Computed values

| crystal | space group | system | experiment | method | remark | result |
|---|---|---|---|---|---|---|
| BaHf2O6Sr | P4/mmm, #123 | (110) in-plane biaxial strain of +1.6% | - | PBEsol | - | theoretical lowest direct bandgap 3.630 eV |
| Cu$_{2}$ScAlO$_{4}$ | P2/m, #10 | - | - | PBEsol | doubtful | reciprocal of the direction-averaged inverse hole effective mass 1.186 m0 |
| PdSe | P4$_{2}$/m, #84 | - | PdSe (P42/mbc): volume = 19.50 Å³/atom (153 K, diffraction) | PBE | - | mean atomic volume 20.5 Å^3/atom |
| Si3Ge5 | P3m1 | - | - | PBEsol | - | mean atomic volume 21.8 Å^3/atom |
| AgCd$_{2}$FeTe$_{4}$ | Cm, #8 | - | - | SevenNet-l3i5 (machine-learned potential) | - | polycrystalline shear modulus in the Voigt-Reuss-Hill approximation 10.23 GPa; modulus of elasticity (Hill average) 27.40 GPa |
| SbAlP$_{2}$ | Cm, #8 | - | - | HSE06@PBE | - | theoretical electronic band gap 0.85 eV |
| PbZrO$_{3}$ | Pnma, #62 | - | - | PBEsol | - | formation energy per atom -2.56 eV atom⁻¹ |
| Si$_{4}$C$_{3}$Ge | Amm2, #38 | uniaxial strain ε = +2% along [001] | - | LDA | - | mean atomic volume 12.3 Å^3/atom |